Simulation summary

cubic rubidium silicofluoride (#225) / GLLB-SC / theoretical smallest direct gap 13.52 eV
RhAsTe, (001) film, about 12 Å thick, with Bi for the outermost As / PBEsol (remark: doubtful: the gap is so narrow that the bands may be crossed or inverted) / theoretical smallest direct gap 0.244 eV
monoclinic Zn$_{4}$MgSe$_{4}$Te (#8) / HISS / theoretical smallest direct gap 2.559 eV
YAgSe2 (P-3m1), (11-20) surface, 12.1 Å film / HISS / theoretical smallest direct gap 2.870 eV
monoclinic La$_{3}$NPBi (#11), (0 0 1) surface plane, 9.3 Å thick film / HSE06 / theoretical smallest direct gap 0.178 eV
monoclinic Ca$_{4}$SrS$_{5}$ (#12), (1 0 0) surface plane, 11.6 Å thick film / HISS / theoretical smallest direct gap 2.541 eV
Pb3SnS4 (R-3m) / HSE06 / theoretical smallest direct gap 0.531 eV
Sc2CF2 (P-3m1), sheet, 4 layers / HSE12s / theoretical smallest direct gap 2.419 eV
AsSe2 (C2) / HSE03 / theoretical smallest direct gap 1.965 eV
half-Heusler BiNiSc, (1 1 0) surface plane, 4.4 Å thick film / HSE06 / theoretical smallest direct gap 0.795 eV
tetragonal ZnCa$_{2}$N$_{2}$ (#139) / HSE06@PBE / theoretical smallest direct gap 1.977 eV; vs lab value: smallest direct gap 1.9 eV (crystalline ZnCa2N2, powder)
rhombohedral GaAcF$_{6}$ (#166), (11$\bar{2}$0) surface plane, 10.7 Å thick film / r2SCAN+D4 / theoretical smallest direct gap 7.081 eV
monoclinic ZnSr$_{2}$PAs (#11), (1 0 0) surface plane, 7.0 Å thick film / r2SCAN+rVV10 / theoretical smallest direct gap 0.785 eV
Cu2ZrSSeTe (C2/m), (001) surface, 21.1 Å film / HSEsol / theoretical smallest direct gap 0.955 eV
rhombohedral CdPb$_{3}$S$_{2}$Se$_{2}$ (#166), (10$\bar{1}$0) surface plane, 6.0 Å thick film / HSE06 / theoretical smallest direct gap 1.259 eV
orthorhombic Al$_{2}$In$_{3}$P$_{2}$As$_{3}$ (#44) / HISS / theoretical smallest direct gap 1.868 eV